First-principles data

LiPd2FeO4 in P4/nmm | PBE+U | volume 12.6 Å³ per atom
wurtzite AlAs in P63mc | GFN1-xTB (tight binding) | volume 21.7 Å³ per atom; vs expt.: AlAs (F-43m): volume 22.67 Å³/atom (diffraction)
HfTi3NbN5 in No. 160, -1% equibiaxial strain in (0001) | DFT-PBE | volume 10.2 Å³ per atom
Co2Cu2InTl in P-6m2 | PET-OMat-S (machine-learned potential) | volume 15.1 Å³ per atom